DFT results

Formula, Space group, System, Method, Remark, Calculated band gap [eV], lab value
gamma-GaSe, R3m, "sheet, 2 layers", HSE06+D4, -, 2.3, "GaSe (R3m): band gap 3.0 eV (film, doped, 2 layers, 77 K, Scanning tunnelling spectroscopy)"
gamma-In₂S₃, -, "two-dimensional crystal, 2 layers", HSE06@PBE, -, 1.6, "In2S3 (γ, P-3m1): optical gap 1.44 eV (300 K, Sb-doped, absorption)"
Nb₂WCo₉, "R3m, No. 160", -, RPBE, -, 0.0, -
Ge₄H, -, two-dimensional crystal, DFT-HSE06, -, 0.9, -
geikielite (MgTiO₃), "R3̄, No. 148", -, DFT-PBEsol, -, 3.6, band gap 3.7 eV (geikielite)
wurtzite AlN, P63mc, "(10-10) surface, 8.1 Å film", HSE06+D3(BJ), -, 3.7, "bulk AlN (2H, P63mc): band gap 6.05 eV (direct)"
NbAs(110), "I4₁md, No. 109", 8.5 Å film, DFT-r2SCAN, doubtful: so small a gap may close between the k-points, 0.1, "bulk NbAs (I41md): band gap 0 eV (metallic, no gap)"
NaYF₄(112̄0), "R3̄m, No. 166", 5.9 Å film, DFT-PBE, -, 5.9, -
Ni₆As₂P, "P6̄, No. 174", -, DFT-PBEsol, -, 0.0, -
wolframite-type MgWO₄(010), "P2/c, No. 13", 17.3 Å film, DFT-HSE06, -, 4.9, "bulk MgWO4 (wolframite, monoclinic, P2/c): band gap 4.06 eV"
Ta2O5, Pmmn, "(010) surface, 6.6 Å film", optB86b-vdW, -, 1.9, bulk Ta2O5 (phase not stated): band gap 3.9 eV
In₃GaTe₄, "Pm, No. 6", -, PBEsol+D3(BJ), -, 0.2, -